Simulation summary

At the rVV10 level, WTaSe3Te (space group P3m1) shows a formation energy of -0.4 eV/atom. At the DFT-r2SCAN level, Na2K2OSe (space group P4mm) ((100)-plane biaxial strain: -1.6%) shows a lattice constant c of 6.964 Å, a density of 2.775 g/cm³, a mean distance to the nearest neighbour of 2.665 Å, a shortest distance from Na to its first shell of neighbours of 2.453 Å and a longest distance from Na to its first shell of neighbours of 2.501 Å. At the DFT-HSE06 level, NbBiO4 (space group Cmc2_1) (+2% biaxial strain parallel to (001), zero out-of-plane strain) shows a theoretical band gap of 3.6 eV. In the lab, NbBiO4 (Pnna) shows an optical gap of 3.08 eV (at an unstated temperature, by diffuse reflectance, on a polycrystal). At the MACE-MPA-0 (machine-learned potential) level, TaHf3CN3 (space group Pmmm) shows a formation energy of -1.4 eV/atom. At the DFT-PBEsol level, MgTa2Se6 (space group Imm2) (remark: without LO-TO splitting) shows a highest zone-center phonon frequency of 282 cm-1. According to DFT-PBEsol, WTiN (space group Imma) has a lowest optical phonon at the zone centre (negative if imaginary) of 132.0 cm⁻¹, an electron-phonon coupling constant λ of 0.443 and an electrons' mean free path at 300 K of 4.773 nm. At the PET-OMAD-S (machine-learned potential) level, GeSn4C (space group Cm) (remark: without LO-TO splitting) shows a highest zone-center phonon frequency of 583 cm-1. At the PET-MAD-S 1.6 (machine-learned potential) level, Al4Sb3As (space group R-3m) (at p = 3 GPa) (remark: without LO-TO splitting) shows a highest zone-center phonon frequency of 287 cm-1. According to PET-MAD-S 1.6 (machine-learned potential), Sn5Mg (space group P-62m) (+2.25% uniaxial strain parallel to [0001]) has a volume of 26 Å³/atom. According to DFT (LDA), Ga2B2As2PSb (space group P2) (remark: doubtful: it includes the strain energy of another functional's geometry) has a formation energy of 0.1 eV/atom. According to DFT-r2SCAN, Pt2Ti2GeSi (space group P-4m2) ((001)-plane biaxial strain: -2.4%) has an energy relative to the unstrained cell of 13.66 meV/atom and a mean in-plane stress, positive in tension of -5.234 GPa. According to PET-MAD-S 1.6 (machine-learned potential), WMo2Pt (space group Ama2) has a bulk modulus of 246 GPa. At the MACE-MPA-0 (machine-learned potential) level, SnMgPb2Se4 (space group P2/m) shows a bulk modulus of 49 GPa. According to WC, YLaK2O4 (space group P2/m) has a formation energy of -2.9 eV/atom. According to PET-OMat-S (machine-learned potential), Zr3P4 (space group I-43d) has a bulk modulus of 129 GPa. At the DFT-r2SCAN level, HfZrGe2 (space group Pm) shows a density of 9.343 g/cm³, a mean distance to the nearest neighbour of 2.672 Å, a mean distance from Zr to its 7 nearest neighbours of 2.821 Å and a mean distance from Hf to its 7 nearest neighbours of 2.821 Å. According to MS0, KBr (space group Cmcm) has a theoretical band gap of 4.9 eV. Experiment gives KBr (Fm-3m) a band gap of 7.4 eV. At the DFT (LDA) level, WVPd4 (space group P4/mmm) shows a density of states within about 0.2 eV of the Fermi level of 0.892 states/eV per atom. At the r2SCAN+rVV10 level, SnO (space group Pmn2_1) shows a volume of 19 Å³/atom. Experiment gives SnO (P4/nmm) a volume of 17.46 Å³/atom (diffraction). At the DFT-PBEsol level, In5Sr (space group F-43m) shows a volume of 28 Å³/atom. According to DFT-r2SCAN, Al2BeTe3Se (space group P1) (+3% strain along the [100] axis, no transverse cell relaxation) has a static dielectric constant of 9. According to optPBE-vdW, Ga3AlAs2Sb2 (space group P3m1) (-1% biaxial strain in the (11-20) plane) (remark: without LO-TO splitting) has a highest zone-center phonon frequency of 341 cm-1. According to DFT-HSE06, KNa3Cu2As2 (space group Pm) has a density of 3.457 g/cm³, a mean distance to the nearest neighbour of 2.723 Å, a lattice constant a of 5.692 Å, a lattice constant b of 5.429 Å, a lattice constant c of 6.146 Å and a β of the conventional cell of 103.2 °. According to DFT-HSE06, MoZrGe4 (space group Cmmm) (in the unit cell of WMoGe4) has a theoretical band gap of 0.0 eV.